Calculated properties

tetragonal Hg1 Se4 Si1 Tl2 [I-42m, No. 121] (under 1 GPa) was studied in HSE06, where its unit-cell parameter a equals 8.016 Å, its c-axis length equals 6.737 Å, its mass density equals 7.314 g cm⁻³, its average nearest-neighbor distance ⟨d_NN⟩ equals 2.597 Å, its minimum first-shell distance around Hg equals 2.692 Å and its distance from mercury to the furthest atom in its first coordination sphere equals 2.692 Å. In the lab, Hg1 Se4 Si1 Tl2 (tetragonal, I-42m) at ambient pressure shows a = 8.003, c = 6.688 Å and a density of 7.39 g/cm³ (X-ray density). Within rev-vdW-DF2, HfTiPd2W2 [Imm2] (+2.25% uniaxial strain along [010]) is found to have a near-Fermi-level density of states (DOS, window half-width ≈ 0.2 eV) of 1.170 states/eV per atom, an energy difference ΔE with respect to the unstrained lattice of 6.725 meV atom⁻¹ and a uniaxial normal stress (compression negative) of 5.115 GPa. Within HSE06, monoclinic C2 N2 Ni1 S1 Se1 [Cm, No. 8] (-1.5% strain applied along the [010] axis) is found to have a net magnetization of 0.3 μ_B/atom. Within PET-OMat-S (machine-learned potential), GaAs [P42/mnm] (remark: without LO-TO splitting) is found to have an ω_max(Γ) of 265 cm-1. In the lab, GaAs (F-43m) shows a highest zone-centre phonon of 268.2 cm⁻¹ (far-infrared ellipsometry). Within r2SCAN, Mg3Zr2 [R-3m] (+3% biaxial strain in the (0001) plane) is found to have a near-Fermi-level density of states (DOS, window half-width ≈ 0.2 eV) of 0.561 states/eV per atom, an energy difference ΔE with respect to the unstrained lattice of 16.53 meV atom⁻¹ and a mean biaxial stress (tension positive) of 3.726 GPa. orthorhombic ordered Hf0.2Zr0.8 [Immm, No. 71] (+2% isotropic strain within the (010) plane) was studied in HSE06, where its lowest q = 0 optical phonon frequency ν_opt (minus sign if imaginary) equals 63.60 cm-1. Within r2SCAN, hexagonal Au5 Mn1 [P-62m, No. 189] is found to have a near-Fermi-level density of states (DOS, window half-width ≈ 0.2 eV) of 0.334 states/eV per atom, a spin polarization around the Fermi energy of -19.51 % and a highest spin magnetic moment among all atomic sites of 4.436 Bohr magnetons. YAlO3 [R-3c] was studied in MGGAC, where its theoretical lowest direct bandgap equals 6.090 eV. rhombohedral Mg2 O6 Sn1 Ti1 [R3, No. 146] was studied in HSE06, where its theoretical electronic band gap equals 4.9 eV. Within HSE06, Heusler Co2MnGa [Fm-3m] (+1.6% uniaxial strain along [110], other dimensions held) is found to have a theoretical electronic band gap of 0.0 eV. In experiments on unstrained Co2MnGa (L2_1 full Heusler, Fm-3m), the band gap is 0 eV (metallic, no gap). Within PBEsol, cubic As3 Bi1 Ga4 [P-43m, No. 215] is found to have a Voigt–Reuss–Hill shear modulus of 34.90 GPa, a VRH-averaged elastic modulus E of 87.73 GPa, a single-crystal elastic constant C11 of 93.23 GPa, a single-crystal elastic constant C12 of 43.63 GPa, a single-crystal elastic constant C44 of 43.87 GPa and a ν (Hill average) of 0.257. Within PBEsol+SOC, orthorhombic Ga1 Ta1 [Cmcm, No. 63] is found to have a near-Fermi-level density of states (DOS, window half-width ≈ 0.2 eV) of 0.210 states/eV per atom.